First-principles data

Calculations on Th3P4-type La<sub>3</sub>Te<sub>4</sub> with r²SCAN+rVV10 yield an average linear thermal expansion coefficient at 300 K of 15.9 ppm/K, a mean coefficient of linear thermal expansion from 300 to 1000 K of 16.4 ppm/K, a coefficient of thermal expansion at 300 K in the full quasiharmonic approximation of 17.6 ppm/K, a thermal expansivity due to electrons of 0.2 ppm/K, an average Gruneisen parameter at 300 K of 2.04 and a thermal pressure slope α<sub>V</sub>·K<sub>T</sub> at 300 K of 2.6 MPa/K. Experimentally, it has a Grüneisen parameter of 1.76 (295 K, experimental thermodynamic value from Delaire et al. 2009).

With DFT-r2SCAN, we obtain for H-type lanthanum disilicate (P-1, #2) an average linear thermal expansion coefficient at 300 K of 10.5 ppm/K, a mean coefficient of linear thermal expansion from 300 to 1000 K of 11.7 ppm/K, a coefficient of thermal expansion at 300 K in the full quasiharmonic approximation of 11.1 ppm/K, an average Gruneisen parameter at 300 K of 1.13, a thermal pressure slope α<sub>V</sub>·K<sub>T</sub> at 300 K of 2.5 MPa/K and a zero-point volume expansion of 0.72 % of volume.

With DFT-r2SCAN, we obtain for CaAl<sub>2</sub>Si<sub>2</sub> (P-3m1, #164) an average linear thermal expansion coefficient at 300 K of 10.8 ppm/K, a mean coefficient of linear thermal expansion from 300 to 1000 K of 11.7 ppm/K, a coefficient of thermal expansion at 300 K in the full quasiharmonic approximation of 11.2 ppm/K, an average Gruneisen parameter at 300 K of 1.20, a thermal pressure slope α<sub>V</sub>·K<sub>T</sub> at 300 K of 2.1 MPa/K and a zero-point volume expansion of 0.65 % of volume.

Calculations on FeIr<sub>3</sub> (Pm-3m, #221) with DFT-r2SCAN yield an average linear thermal expansion coefficient at 300 K of 8.3 ppm/K, a mean coefficient of linear thermal expansion from 300 to 1000 K of 8.7 ppm/K, a coefficient of thermal expansion at 300 K in the full quasiharmonic approximation of 8.7 ppm/K, a thermal expansivity due to electrons of 0.1 ppm/K, an average Gruneisen parameter at 300 K of 2.53 and a thermal pressure slope α<sub>V</sub>·K<sub>T</sub> at 300 K of 7.5 MPa/K.

Calculations on LaCoAl4 (Pmma) with DFT-r2SCAN yield an average linear thermal expansion coefficient at 300 K of 10.6 ppm/K, a mean coefficient of linear thermal expansion from 300 to 1000 K of 11.4 ppm/K, a coefficient of thermal expansion at 300 K in the full quasiharmonic approximation of 11.1 ppm/K, a thermal expansivity due to electrons of 0.1 ppm/K, an average Gruneisen parameter at 300 K of 1.34 and a thermal pressure slope α<sub>V</sub>·K<sub>T</sub> at 300 K of 2.7 MPa/K.

With DFT-r2SCAN, we obtain for NiAs-type AlAs (P63/mmc) an average linear thermal expansion coefficient at 300 K of 15.0 ppm/K, a coefficient of thermal expansion at 300 K in the full quasiharmonic approximation of 16.4 ppm/K, a thermal expansivity due to electrons of 0.1 ppm/K, an average Gruneisen parameter at 300 K of 1.91, a thermal pressure slope α<sub>V</sub>·K<sub>T</sub> at 300 K of 4.1 MPa/K and a zero-point volume expansion of 0.67 % of volume. In experiments on AlAs (F-43m), the Grüneisen parameter is 0.66 (high-temperature value, thermal expansion). In experiments on AlAs (sphalerite, F-43m), the linear thermal expansion coefficient is 5.2 10⁻⁶/K (300 to 1100 K, mean, from lattice parameter data).

With DFT-r2SCAN, we obtain for orthorhombic platinum monogermanide an average linear thermal expansion coefficient at 300 K of 11.9 ppm/K, a mean coefficient of linear thermal expansion from 300 to 1000 K of 12.3 ppm/K, a coefficient of thermal expansion at 300 K in the full quasiharmonic approximation of 13.1 ppm/K, a thermal expansivity due to electrons of 0.1 ppm/K, an average Gruneisen parameter at 300 K of 2.30 and a thermal pressure slope α<sub>V</sub>·K<sub>T</sub> at 300 K of 5.6 MPa/K.

With DFT-r2SCAN, we obtain for pseudolyonsite (copper(II) orthovanadate) an average linear thermal expansion coefficient at 300 K of 10.1 ppm/K, a coefficient of thermal expansion at 300 K in the full quasiharmonic approximation of 11.2 ppm/K, an average Gruneisen parameter at 300 K of 0.63, a thermal pressure slope α<sub>V</sub>·K<sub>T</sub> at 300 K of 1.7 MPa/K, a zero-point volume expansion of 0.52 % of volume and a volume V at T = 300 K of 11.61 A^3/atom. When Cu3V2O8 (P21/c) is measured, the volume is 11.40 Å³/atom (diffraction).